Computed values

NiNb2O6 [P42/mnm] by DFT (PBEsol) → average volume per atom 11.1 Å3/atom; vs experimental value: NiNb2O6 (Pbcn): volume = 11.09 Å³/atom (diffraction)
Cd2Zn2SeTe3 [Fmm2], Fmm2 order by DFT (PBEsol) → average volume per atom 29.4 Å3/atom
ZnWO4 [P2/c] by DFT (r2SCAN) → average volume per atom 11.0 Å3/atom; vs experimental value: volume = 11.03 Å³/atom (diffraction)
CsCl-type IrAl, at 12 GPa by revTPSS → average volume per atom 12.8 Å3/atom
HfTi2Ga4 [Immm], at 16 GPa by HISS → average volume per atom 14.7 Å3/atom
Fe3PtNi4 [C2/m], -1.5% biaxial strain in the (010) plane by DFT (PBEsol) → average volume per atom 11.3 Å3/atom
C₃₂H₂₂CuN₈O₄S₄ [P1, no. 1], at 2 GPa by HSE06+D3(BJ) (remark: doubtful: the cell isn't fully relaxed) → average volume per atom 10.0 Å3/atom; vs experimental value: C32H22CuN8O4S4 (P1) at ambient pressure: volume = 11.68 Å³/atom (293 K, diffraction)
HfAuGeSi [P4/nmm, no. 129] by DFT (r2SCAN) → average volume per atom 17.3 Å3/atom
Ag₆Si₂O₇ [C2/m, no. 12] by DFT (PBEsol) → average volume per atom 13.9 Å3/atom; vs experimental value: volume = 14.11 Å³/atom (diffraction)
Mn₃B [I4̄2m, no. 121] by MACE-MPA-0 (machine-learned potential) → average volume per atom 9.4 Å3/atom
La4Zn4Al3In [Pm] by DFT (PBEsol) → average volume per atom 22.8 Å3/atom
C₁₄H₄Br₁₀ [P1̄, no. 2], at 1 GPa by rVV10 → average volume per atom 16.2 Å3/atom; vs experimental value: C14H4Br10 (P-1) at ambient pressure: volume = 17.65 Å³/atom (273 K, diffraction)